DFT results

AgBiO2 [P21/m] by HSE => calculated energy gap 2.22 eV
alpha-strontium metatantalate by DD-r2SCANH with spin-orbit coupling => calculated energy gap 5.67 eV; vs measured: band gap = 4.4 eV (orthorhombic)
Zn4Y8Ba5O21 [I4/m, tetragonal] by HSE => calculated energy gap 4.91 eV
copper (Cu) by r²SCAN => calculated energy gap 0.00 eV; vs measured: band gap = 0 eV (a metal, no gap)
Al2Ca3P4 [C2/c, monoclinic] by HSE06 with spin-orbit coupling => calculated energy gap 1.90 eV
Lu2BaO4 [Cmcm, orthorhombic] by HSE => calculated energy gap 4.38 eV
Zn2Cu2Li [I4/mmm, tetragonal] by r²SCAN => calculated energy gap 0.00 eV
orthorhombic TiY2O5 by an optimally tuned hybrid with spin-orbit coupling => calculated energy gap 6.05 eV
GaFeLi2O4 [Pc, monoclinic] by HSE => calculated energy gap 4.77 eV
DyBiSe3 [Pnma] by HSE (remark: 4f levels left out) => calculated energy gap 1.78 eV
hexagonal perovskite Ru2CaBa3O9 by HSE => calculated energy gap 2.74 eV
Ga17Ca18BSe18S27 [P3m1, trigonal] by vdW-DF-cx => calculated energy gap 0.78 eV
Pb2Li2S3 [C2/m, monoclinic] by G0W0 with spin-orbit coupling => calculated energy gap 1.35 eV
L10 GaTi [P4/mmm, tetragonal] by r²SCAN => calculated energy gap 0.00 eV
Ga2TeSe2 [Cc] by G0W0 with spin-orbit coupling => calculated energy gap 1.53 eV
Sr3Al2O6 [P21/c] by HSE => calculated energy gap 5.56 eV; vs measured: Sr3Al2O6 (Pa-3): band gap = 6.3 eV